Simulation summary

crystal & symmetry & system & theory & remark & result & observed \\
\hline
WC-type VN & P-6m2 & - & PET-OMAD-S (machine-learned potential) & - & lowest optical phonon at the zone centre (negative if imaginary) 578.1 cm⁻¹ & - \\
trigonal NbSnS2Se2 & P3m1 & - & PBE+D3(BJ) & - & formation energy -0.6 eV per atom & - \\
orthorhombic P2TeO8 & Pnnm & +3% biaxial strain in the (001) plane & PET-OMAD-S (machine-learned potential) & - & energy relative to the unstrained cell 4.551 meV/atom; mean in-plane stress, positive in tension 1.655 GPa & - \\
tetragonal WAlN & P4/nmm & - & PET-OMAD-S (machine-learned potential) & - & volume 12 Å³ per atom & - \\
Ta2Al3C4 & P63/mmc & on the lattice of Zr2Al3C4 & LDA & - & density of states within about 0.4 eV of the Fermi level 0.147 states/eV per atom & - \\
WTiSSe3 & P3m1 & - & PBE+D3(BJ) & - & density of states within about 0.2 eV of the Fermi level 0.201 states/eV per atom & - \\
monoclinic Al5P3As2 & Cm & - & PET-OMat-S (machine-learned potential) & - & bulk modulus 76 GPa & - \\
trigonal Cs3Ta2NbO9 & P-3m1 & - & SevenNet-l3i5 (machine-learned potential) & - & volume 14 Å³ per atom & - \\
monoclinic WSSe & Pm & -3.6% biaxial strain in the (001) plane & PBE+D3(BJ) & - & volume 18 Å³ per atom & - \\
SiO2 & I41/amd & - & SevenNet-l3i5 (machine-learned potential) & - & energy relative to the P43212 structure 265.8 meV/atom & - \\
Ge2P2Te & - & 2D sheet & PW91 & doubtful & density of states within about 0.2 eV of the Fermi level 0.368 states/eV per atom & - \\
BaSrMnWO6 & F-43m & at 16 GPa & PBEsol+U & doubtful: the k-mesh, or the interpolation on it, may be too coarse & largest spin moment on one atom 3.751 μB & - \\
FePt & Pm-3m & - & rSCAN & - & density of states within about 0.2 eV of the Fermi level 1.128 states/eV per atom; mean Fermi velocity 3.825 10⁵ m/s; spin polarisation near the Fermi level -73.10 %; largest spin moment on one atom 3.376 μB & FePt (chemically ordered): ordered moment = 2.8 μB (for Fe, neutron diffraction) \\
tetragonal La2ScAlO6 & P4/mmm & - & r²SCAN & - & volume 12 Å³ per atom & - \\
hexagonal InS & P-6m2 & - & LDA & without LO-TO splitting & highest zone-center phonon frequency 299 cm⁻¹ & InS (Pnnm): highest zone-centre phonon = 317.6 cm⁻¹ (single crystal, 300 K, Raman scattering) \\
trigonal InScO3 & P3m1 & - & SevenNet-l3i5 (machine-learned potential) & - & shear modulus (Hill average) 28.15 GPa; Young's modulus (Hill average) 78.37 GPa; elastic constant C11 227.0 GPa; elastic constant C12 131.5 GPa; elastic constant C13 69.47 GPa; elastic constant C33 146.1 GPa & - \\
rhombohedral Li7TaS6 & R3 & - & HSE06@PBE & - & computed band gap 2.3 eV & - \\
rhombohedral KRbSn2O3 & R-3m & -0.8% biaxial strain in the (0001) plane & PET-MAD-S 1.6 (machine-learned potential) & - & energy relative to the unstrained cell 0.926 meV/atom; mean in-plane stress, positive in tension -0.837 GPa & - \\
trigonal GaAl2As3 & P3m1 & +0.5% biaxial strain in the (0001) plane & r²SCAN & - & lattice constant a 4.033 Å; lattice constant c 9.803 Å; density 4.189 g/cm³; mean distance to the nearest neighbour 2.459 Å; shortest distance from As to its first shell of neighbours 2.457 Å; longest distance from As to its first shell of neighbours 2.468 Å & - \\
Zn5Ge & R32 & +0.75% biaxial strain in the (0001) plane & PET-OMat-S (machine-learned potential) & doubtful: it relaxed to a cell whose proportions differ from the given one's by over 8% & volume 17 Å³ per atom & - \\
HfSSe & - & 2D sheet, -1.6% uniaxial strain along a shortest lattice vector & HSE06 & - & computed band gap 1.2 eV & - \\
orthorhombic Na2TaNbO6 & Pmm2 & at 9 GPa & LAK & doubtful & hole mass (harmonic mean over directions) 1.613 m_e & - \\
L12 TiPd3 & Pm-3m & - & EAM (force field) & - & bulk modulus 142 GPa & - \\
CoNi2Cu & P2/m & -2.4% uniaxial strain along [010], other dimensions held & EAM (force field) & - & energy relative to the unstrained cell 6.532 meV/atom; uniaxial stress, positive in tension -8.123 GPa & - \\